Calculated properties

| crystal | symmetry | case | method | remark | result | lab value |
|---|---|---|---|---|---|---|
| (010)-oriented ordered NbAs₁.₅P₀.₅ surface | Cm | 8.3-Å-thick slab | PET-OMAD-S (machine-learned potential) | - | surface formation energy 1.7 J/m² | - |
| WPb2 | P6222 | - | PET-MAD-S 1.6 (machine-learned potential) | - | cell volume per atom 22 Å3/atom | - |
| (112̄0)-oriented ordered GaP₀.₅Sb₀.₅ surface | P3m1 | 4.1-Å-thick slab | DFT-PBE | - | electron affinity χ 3.8 eV | - |
| (112̄0)-oriented SrGeTeS₆ surface | P312 | 6.3-Å-thick slab | DFT-PBE | doubtful: the cells may differ in a second way, such as a distortion that only some of them made, so their differences needn't come from the stated change | VBM depth below vacuum 6.4 eV | - |
| TiVO₄ | Cmmm | Vac_O⁰ (next to 2 Ti and 1 V), 24 atoms/cell | WC | - | density of states within about 0.4 eV of the Fermi energy 0.461 states/eV per atom; spin polarization P close to the Fermi level 84.64 %; net spin magnetisation per cell 5.916 μB; largest atomic spin magnetic moment 1.353 μB | - |
| ferroelectric orthorhombic ZrO₂ | - | - | DFT-PBE | - | cell volume per atom 12 Å3/atom | volume = 11.28 Å³/atom (diffraction) |
| t-HfO₂ | - | +2.25% biaxial strain in the (001) plane | DFT (LDA) | - | calculated widest gap in the density of states around EF 4.059 eV; calculated ε(lowest unoccupied) − ε(highest occupied) 4.059 eV | unstrained HfO2 (phase not stated): band gap = 6.0 eV |
| NaInS₂ | R3̄m | - | DFT-r2SCAN | - | cell volume per atom 21 Å3/atom | volume = 20.76 Å³/atom (diffraction) |
| Mo2S3Se | P3m1 | As substituting for S (site 3 of 3), 1 in 12 | DFT-r2SCAN | doubtful: it includes the strain energy of another functional's geometry | ΔE_sub 1.9 eV | - |
| CdP2 | Pna21 | (010) surface, 11.0 Å film | DFT-r2SCAN | - | VBM depth below vacuum 4.9 eV | - |
| (110)-oriented ScYN₂ surface | P4/mmm | 9.4-Å-thick slab | DFT-PBEsol | - | average nearest-neighbour interatomic distance 2.229 Å; film thickness (nucleus to nucleus) 7.133 Å; separation of the closest pair of atoms 2.114 Å | - |
| (010)-oriented PdSeS surface | P2₁2₁2₁ | 8.7-Å-thick slab | DFT-PBEsol | - | surface formation energy 0.6 J/m² | - |
| (112̄0)-oriented anti-CdCl2-type Cs₂O surface | - | 18.6-Å-thick slab | DFT-r2SCAN | - | calculated lowest direct bandgap 1.205 eV | bulk Cs2O (R-3m): smallest direct gap = 2.2 eV (powder, 4.2 K, optical absorption) |
| (100)-oriented PdNi₅ surface | C2/m | 7.5-Å-thick slab | MACE-MPA-0 (machine-learned potential) | - | surface formation energy 2.5 J/m² | - |
| (112̄0)-oriented ilmenite-type CdSnO₃ surface | - | 8.2-Å-thick slab | PBE0@PBE | - | VBM depth below vacuum 8.5 eV | - |
| HfZrN2 | P-6m2 | neutral Zr vacancy, 36-atom cell | DFT-r2SCAN | - | average outward relaxation of the first-neighbor shell around the defect 0.099 Å; largest atomic shift in the host crystal 0.101 Å | - |
| ZrTi₅N₆ | C2/m | - | PET-MAD-S 1.6 (machine-learned potential) | - | cell volume per atom 10 Å3/atom | - |
| In2GaSb2Bi | Imm2 | - | DFT-PBEsol | - | a-axis lattice constant 4.558 Å; b 4.578 Å; unit cell dimension c 19.20 Å; ρ_calc 6.231 g/cm3; average nearest-neighbour interatomic distance 2.761 Å; separation of the closest pair of atoms 2.698 Å | - |
| TiSiN2O | Cc | (010) surface, 5.8 Å film | PW91 | - | calculated Eg 1.9 eV | - |
| (101̄0)-oriented YSc₂N₃ surface | P3̄m1 | 11.3-Å-thick slab | DFT-PBEsol | - | surface formation energy 3.1 J/m² | - |
| PaPt₃ | P6₃/mmc | - | DFT-PBEsol | without LO-TO splitting | highest Γ-point phonon frequency 159 1/cm | - |
| W2MoSi6 | I4/mmm | (110) surface, 6.8 Å film | DFT-r2SCAN | - | density of states within about 0.2 eV of the Fermi energy 0.602 states/eV per atom | - |
| ZrSe₂ | P2₁/c | As_Se (4-fold site), 1 of 16 replaced | DFT (LDA) | doubtful: it includes the strain energy of another functional's geometry | ΔE_sub 1.7 eV | - |
| Ge3N4 | I-43d | neutral Ge vacancy, 28-atom cell | DFT-PBEsol | doubtful | largest atomic spin magnetic moment 0.475 μB | - |